r2SCAN predicts that monoclinic ordered In₀.₅Sc₀.₂₅Al₀.₂₅N (space group Cm, monoclinic) (under uniaxial strain of +1% in the [100] direction) has a volume per atom of 14 Å3/atom. PBEsol gives tetragonal Ba₂HfNbO₆ (space group P4/mmm, tetragonal) a DOS within ~0.2 eV of EF of 0.232 states/eV per atom, a polycrystalline shear modulus in the Voigt-Reuss-Hill approximation of 101.4 GPa, a VRH Young's modulus of 255.9 GPa, a stiffness matrix element C11 of 355.8 GPa, a stiffness matrix element C12 of 90.87 GPa and a stiffness matrix element C13 of 94.79 GPa. WC gives antiperovskite Ca₃NBi (space group Pm3̄m, cubic) a volume per atom of 23 Å3/atom. When it is measured, the volume is 23.36 Å³/atom (diffraction). PBE gives tetragonal KLaZr₂O₆ (space group P4/mmm, tetragonal) an effective mass of electrons of 0.52 m_0. PBE+D3 gives tetragonal SnCuO₂ (space group P4mm, tetragonal) a calculated energy gap of 0.0 eV. r2SCAN predicts that cubic SrSnO₃ (external pressure of 5 GPa) has an a-axis length of 4.029 Å, a calculated density of 6.457 g/cc, a mean NN distance of 2.181 Å, a distance from strontium to the closest atom in its first coordination shell of 2.849 Å, a longest Sr–X distance (X = first-shell neighbor) of 2.849 Å and a change in cell volume of -2.765 %. Measurements on SrSnO3 (orthorhombic, Pnma) at ambient pressure find a density of 6.56 g/cm³ (powder, X-ray density). Stillinger-Weber (force field) predicts that monoclinic ordered Cd₀.₇₅Zn₀.₂₅S₀.₅Se₀.₅ (space group Pm, monoclinic) (+1.5% [010] uniaxial strain, lateral dimensions fixed) has a strain energy Es of 1.976 meV atom⁻¹ and a stress along the uniaxial loading direction (positive for tension) of 1.679 GPa. PET-OMat-S (machine-learned potential) predicts that hexagonal ZrCr₃B₂ (space group P6/mmm, hexagonal) has a heat of formation of -0.3 eV/atom.